compound; symmetry; case; method; remark; result; experimental value
SrEuAg2Cu2Ge4; C222, #21; -; HSE06; -; E_f -0.35 eV atom⁻¹; -
Sr2CaSnTe4; P2/m, #10; neutral vacant strontium site (site 1 of 2), 32-atom cell, from the pure elements; vdW-DF2; -; E_form 4.70 eV; -
InGaSb2; R3m, #160; lead on the indium site (site 2 of 2), 1 in 8; r2SCAN; -; electronic DOS in a window of about ±0.4 eV centered on the Fermi energy 0.119 states/eV per atom; -
Al4P3As; Pmm2; Ge substituting for Al (next to 4 P), 1 in 16; r²SCAN+rVV10; doubtful: the moment doesn't fit the electron count, so bands are partly filled on this k-mesh; "theoretical largest gap near E_F 1.543 eV; theoretical ε(lowest unoccupied) − ε(highest occupied) 0.000 eV"; -
Mg2Sc6O; Fm-3m, #225; -; r2SCAN; -; electronic DOS in a window of about ±0.2 eV centered on the Fermi energy 0.936 states/eV per atom; -
SrMgIn2Al; I-4m2, #119; neutral strontium on the indium site, 25-atom cell, from the pure elements; r2SCAN; -; E_form 2.60 eV; -
Ba2SrCa; P4mm; Cs substituting for Ba (next to 8 Ba, 4 Ca and 2 Sr), 1 in 16; HSE06; -; ΔE_sub 0.71 eV; -
InGaF6; P-31c, #163; neutral vacant fluorine site, 48-atom cell; r2SCAN; -; "average displacement of first-nearest-neighbor atoms away from the defect site 0.031 Å; maximum displacement of a host atom from its unrelaxed position 0.194 Å"; -
V5S4; I4/m; Ag substituting for V (12-fold site), 1 in 15; SG4; -; electronic DOS in a window of about ±0.4 eV centered on the Fermi energy 0.701 states/eV per atom; -
InGa3TeSe3; Cm; sheet, 1 layer; r²SCAN+D4; -; energy of cleavage 0.21 J/m2; -
HfMoS2TeSe; Imm2, #44; -; MS1; -; electronic DOS in a window of about ±0.4 eV centered on the Fermi energy 0.546 states/eV per atom; -
Ta2ReS5Se; Cm, #8; -; rVV10; -; E_f -0.98 eV atom⁻¹; -
hcp Ag; P63/mmc; -; SevenNet-0 (machine-learned potential); -; average volume per atom 18.1 Å^3/atom; volume 17.81 Å³/atom (diffraction)
ScPd6Sn2; P-62m; -; SevenNet-0 (machine-learned potential); -; minimum optical phonon frequency ω_min at the Γ point (imaginary modes negative) 17.18 cm⁻¹; -
Ag2InGaSe2Te2; C2, #5; (100)-oriented surface, 12.5 Å film; HSE06; -; ionization potential (IP) 5.84 eV; -
SbSeCl; R-3m; Pb substituting for Sb, 1 in 8; r²SCAN+D3(BJ); -; "cell length a 4.013 Å; c lattice constant 36.35 Å; mean distance between the dopant and its 6 nearest neighbours 2.946 Å; lattice volume change on a per-atom basis -0.002 %"; -
KBaVF6; P3m1; neutral Li interstitial, 27-atom cell; mTASK; -; "total magnetic moment per cell 7 Bohr magnetons; largest local magnetic moment (spin contribution) 2.422 Bohr magnetons"; -
PtTe; R-3m, #166; germanium on the platinum site, 1 in 14; rev-vdW-DF2; doubtful: it includes the strain energy of another functional's geometry; ΔE_sub 0.76 eV; -
Pd13Al9; P-3m1, #164; -; r²SCAN+rVV10; -; electronic DOS in a window of about ±0.4 eV centered on the Fermi energy 0.296 states/eV per atom; -
K2Pd2CoS4; Fmmm, #69; (110)-oriented surface, 5.3 Å film; PBEsol+SOC; -; vacuum work function 3.35 eV; -
CaPd2Sn; P6_3/mmc, #194; (10-10)-oriented surface, 3.9 Å film; HSE12; -; theoretical E_gap 0.00 eV; -
Pt8Pd; I4/mmm, #139; -; EAM (force field); -; "elastic tensor component C44 78.82 GPa; isotropic Poisson ratio (VRH) 0.396; polycrystalline P-wave velocity 4.236 km/s; polycrystalline transverse sound velocity 1.758 km/s; Debye temperature from elastic constants 240.2 K"; -
HfTi3C2N2; R3m; -; TM; doubtful: it includes the strain energy of another functional's geometry; E_f -1.42 eV atom⁻¹; -
galena (lead monosulfide); Fm-3m, #225; ruthenium on the lead site, 1 in 16; HSE06; doubtful: it includes the strain energy of another functional's geometry; ΔE_sub 2.20 eV; -
NiPt; -; slab cut parallel to the (001) plane, about 8 Å thick; GAM; -; "electronic DOS in a window of about ±0.2 eV centered on the Fermi energy 1.550 states/eV per atom; spin polarization near the Fermi level -75.17 %; largest local magnetic moment (spin contribution) 0.878 Bohr magnetons"; -
ScNiP; Pnma, #62; (010)-oriented surface, 5.6 Å film; AM05; -; vacuum work function 3.68 eV; -
MnNi5; Cmmm, #65; (100)-oriented surface, 5.2 Å film; PBEsol; -; total magnetic moment per atom 1.09 μB/atom; -
CsCl-type PdAl; -; magnesium on the palladium site, 1 in 16; r2SCAN; -; ΔE_sub 1.83 eV; -
Mg2VO3; Immm, #71; neutral vacant magnesium site, 48-atom cell; HSE06; doubtful: the result may owe much to the strain of another method's geometry; "theoretical largest gap near E_F 0.814 eV; theoretical ε(lowest unoccupied) − ε(highest occupied) 0.118 eV"; -
MgMnPt2; P4/mmm, #123; zinc on the manganese site, 1 in 8; PBEsol; not the ground state; "electronic DOS in a window of about ±0.4 eV centered on the Fermi energy 0.344 states/eV per atom; spin polarization near the Fermi level -3.44 %; total magnetic moment per cell 31.71 Bohr magnetons; largest local magnetic moment (spin contribution) 3.941 Bohr magnetons"; -
Ba2SeTe; Pmmn; (001) surface, 9.6 Å film; HSEsol; -; theoretical E_gap 2.14 eV; -
CrB-type vanadium monoboride; -; (100)-oriented surface, 4.5 Å film; r2SCAN; -; vacuum work function 4.19 eV; -